tetragonal KN3 (I4/mcm): calculated and measured properties

Bulk modulus: calculated: PET-OMat-S (machine-learned potential) 19.57 GPa; DFT (r2SCAN) 24 GPa; DFT (PBEsol) 22.85 GPa; DFT (LDA) 35.29 GPa; r2SCAN+rVV10 27 GPa; hybrid DFT (HSE06) 20.85 GPa | lab: 18.6 GPa (powder, X-ray equation of state)
Electronic dielectric constant: calculated: r2SCAN shifted to the HSE06 gap 3.01; r2SCAN with independent particles and r2SCAN's gap, on the r2SCAN structure 3.22; r2SCAN0 2.41; PBE0 2.39; r2SCAN, on the r2SCAN+rVV10 structure 2.53; DFT (PBEsol) 2.602; B3LYP 2.36; DFT (LDA) 2.611; HSEsol 2.49; hybrid DFT (HSE06) 2.4; DFT (PBE) 2.47; r2SCAN with independent particles and G0W0's gap, on the r2SCAN structure 2.63; PBE+D3 2.55; revPBE+D3 2.47 | lab: 2.3